Calculated properties

ClInS$_{4}$Sb$_{2}$ in C2/m, no. 12 was studied in r²SCAN+rVV10, corrected for spin-orbit coupling, where its formation energy equals -0.61 eV/atom. Within rVV10, rhombohedral F$_{3}$Ti is found to have a spin moment of Ti of 0.72 μB. Within vdW-DF3-opt2, γ'-CMo is found to have an elastic constant C33 of 485 GPa, an elastic constant C44 of 174 GPa and an elastic constant C66 of 178 GPa. Within revPBE+D3, PRe$_{2}$ in Pnma, no. 62 is found to have an isotropic shear modulus of 210 GPa, an isotropic Young's modulus of 520 GPa, an isotropic Poisson's ratio of 0.240, an elastic constant C11 of 699 GPa, an elastic constant C12 of 222 GPa and an elastic constant C13 of 211 GPa. Within r²SCAN+rVV10, beta-GaS in P63/mmc is found to have a cohesive energy of 3.83 eV per atom. Ni$_{3}$P in I$\bar{4}$, no. 82 was studied in r²SCAN+D3, where its spin moment of Ni equals 0.00 μB. Measurements on CuSO4·5H2O (P-1) find a volume of 8.55 Å³/atom (295 K, diffraction). CuSO4·5H2O in P-1 was studied in HSEsol, where its volume equals 8.4 Å³/atom. When BaSe (Fm-3m) is measured, the zone-centre TO phonon is 100 cm⁻¹. rock-salt BaSe in Fm-3m was studied in r²SCAN+rVV10, where its TO phonon at Γ equals 111 cm⁻¹.